First-principles data

Compound  Space group  Case  Theory  Remark  Result  lab value
ordered Mg0.5Zn0.5Se  Pmc2_1, no. 26  -  MS0  doubtful: it includes the strain energy of another functional's geometry  ΔHf -1.0 eV atom⁻¹  -
Ag2ZnSiO4  I-4  -  mBEEF  -  theoretical largest gap near EF 1.036 eV; theoretical energy separation between the highest filled and lowest empty states 1.036 eV  -
GeTe4Zn2  I-42m, no. 121  (101) surface, film thickness 10.6 Å  HSE06  -  theoretical minimum direct energy gap 1.854 eV  -
GeAs2Te4  R-3m  I substituting for Te (6-fold site), 1 in 16  r2SCAN+rVV10  -  a 4.119 angstrom; unit-cell edge length c 40.48 angstrom; mean distance between the dopant and its 6 nearest neighbours 3.115 angstrom; ΔV_atom/V_atom 2.023 %  -
CaCl4Mn  -  Cr_Mn defect in a sheet, substitution level 1/6  PBEsol  -  VBM depth below vacuum 5.2 eV  -
CoNi2Zn  I4/mmm  (100) surface, 7.1 Å film  PBEsol+DMFT  -  maximum dynamically screened moment of a d shell in the paramagnetic state 1.743 μB; max. instantaneous d moment 1.893 μB  -
Hf4Se  -  (100) surface slab, approximately 8 Å thick  PBEsol  -  work function 3.3 eV  -
Au6CrPd2  C2/m, no. 12  (010) surface, film thickness 4.0 Å  PBEsol  not the ground state  magnetic moment per atom 0.5 μB per atom  -
Mo3W4  C2/m, no. 12  (110) surface, film thickness 4.3 Å  PBEsol  -  work function 4.6 eV  -
Ag2CuInS4  I-4, no. 82  Li_i⁰ defect, vs. pure elements, 32 atoms/cell  r2SCAN+SOC  -  formation energy -2.2 eV  -
As2Cs4Zn  R-3m, no. 166  -  HSE06  -  average volume per atom 47 Å3/atom  -
STeW  R3m, no. 160  2D sheet, 1L  rVV10  doubtful  EA 4.6 eV  -
CsGaBr4  Pnma  (001) surface, 10.0 Å film  HSE06  -  surface formation energy 0.0 J/m2  -
Ga3Pt4SiY2  P-4m2, no. 115  In_Si defect, substitution level 1/4  PBEsol  -  substitution energy 0.9 eV  -
akimotoite (MgO3Si)  R-3, no. 148  -  HSE06  -  a 4.724 angstrom; unit-cell edge length c 13.56 angstrom  a = 4.722, c = 13.56 Å (ilmenite, hexagonal setting, powder X-ray diffraction)
CaInMg2O  P4/mmm, no. 123  -  SevenNet-0 (machine-learned potential)  -  Hill shear modulus 32.91 GPa; Young's modulus (Voigt–Reuss–Hill average) 86.84 GPa; highest Γ-point phonon frequency of the simulation cell 238.5 cm^-1; polycrystalline Poisson's ratio ν (Hill average) 0.319  -
HfNSnZr  P-6m2, no. 187  Zr_i⁰ defect, vs. pure elements, 32 atoms/cell  PBEsol  -  formation energy 5.9 eV  -
AgBr4Cl2CuRb2  I4/mmm, no. 139  Te_Cl defect, substitution level 1/8  PBEsol  -  mean distance between the dopant and its 2 nearest neighbours 2.673 angstrom; ΔV_atom/V_atom 8.854 %  -
CoNi3Pd4  P3m1, no. 156  -  PET-OMat-S (machine-learned potential)  without LO-TO splitting  highest phonon wavenumber at q = 0 (without LO–TO splitting) 276 cm^-1  -
Cr2O7Si2  C2/m, no. 12  -  r2SCAN  not the ground state  a 6.167 angstrom; lattice parameter b 8.246 angstrom; unit-cell edge length c 4.617 angstrom  -
CoGe2Ni3Si2  Amm2, no. 38  Pt_Co defect, substitution level 1/4  r2SCAN  -  DOS within ~0.4 eV of EF 0.208 states/eV per atom  -
ordered TaW0.5Mo2.5  Fmmm, no. 69  -  r2SCAN  -  D_calc 13.16 g cm⁻³; mean distance to the closest neighbouring atom 2.748 angstrom; average distance between W and its 8 nearest neighbours 2.739 angstrom  -
CrIr4Ti8V3  Pm-3m, no. 221  -  SOGGA11  -  DOS within ~0.4 eV of EF 1.260 states/eV per atom; maximum spin magnetic moment on a single atom 0.000 μB  -
Al4BGaN6  P3, no. 143  O_N defect (site 1 of 4), substitution level 1/18  PBEsol  -  substitution energy -0.2 eV  -
Co4Fe  P-3m1, no. 164  (10-10) surface, film thickness 8.5 Å  PBEsol  -  mean distance to the closest neighbouring atom 2.411 angstrom; film thickness (nucleus to nucleus) 6.953 angstrom; shortest nearest-neighbor distance 2.376 angstrom  -
CoFePt2  Cm, no. 8  (010) surface, film thickness 8.0 Å  PBEsol  -  mean distance to the closest neighbouring atom 2.465 angstrom; film thickness (nucleus to nucleus) 6.570 angstrom; shortest nearest-neighbor distance 2.366 angstrom  -
MoN2  P-6m2  (11-20) surface, 5.8 Å film  PBEsol  -  work function 3.5 eV  -
Pb3S2Se  P4/mmm  neutral Se vacancy, 24-atom cell  LDA  -  theoretical energy separation between the highest filled and lowest empty states 0.000 eV  -
AgInTe2  I-42d, no. 122  Fe_In defect, substitution level 1/10  vdW-DF  -  total magnetization of the cell 4.99 μB; maximum spin magnetic moment on a single atom 3.530 μB  -
La5O12Pb2  C2/m, no. 12  -  MACE-MPA-0 (machine-learned potential)  -  bulk modulus K 117 GPa  -
half-Heusler AsHfRh  F-43m, no. 216  Rh_i⁰ defect, vs. pure elements, 24 atoms/cell  vdW-DF-C09  doubtful: it includes the strain energy of another functional's geometry  formation energy 1.8 eV  -
AsLaORh  P4/nmm, no. 129  -  HSE06  doubtful: it includes the strain energy of another functional's geometry  ΔHf -2.1 eV atom⁻¹  -